[LDA] ZrSiC2 (P3m1) (remark: doubtful): electron effective mass = 0.51 electron masses
[SevenNet-l3i5 (machine-learned potential)] ordered Ge0.2Si0.8C (R3m): lowest optical phonon at the zone centre (negative if imaginary) = 116.2 cm⁻¹
[r²SCAN] CaMnO3 (P63/mmc) (remark: not the ground state): magnetic moment = 0.60 μB per atom
[PET-OMAD-S (machine-learned potential)] WGeO4 (Pnna), +0.5% (010) biaxial strain: energy relative to the unstrained cell = 0.389 meV/atom, mean in-plane stress, positive in tension = 0.936 GPa
[GGA-PBEsol] ordered MgS0.5Se0.25Te0.25 (P3m1): formation energy = -1.18 eV per atom
[MACE-MPA-0 (machine-learned potential)] A-type praseodymium sesquioxide, -2% (10-10) biaxial strain: volume = 15.8 Å³ per atom; vs expt.: unstrained Pr2O3 (P321): volume 15.40 Å³/atom (diffraction)
[GGA-PBE] NbBiSe4, freestanding sheet, -1.5% in-plane uniaxial strain perpendicular to the shortest lattice vector: energy relative to the unstrained cell = 1.916 meV/atom, uniaxial stress, positive in tension = -0.924 N/m
[MACE-MPA-0 (machine-learned potential)] AlB2-type scandium diboride (P6/mmm), at p = 12 GPa: volume = 9.5 Å³ per atom; vs expt.: ScB2 (P6/mmm) at ambient pressure: volume 10.08 Å³/atom (diffraction)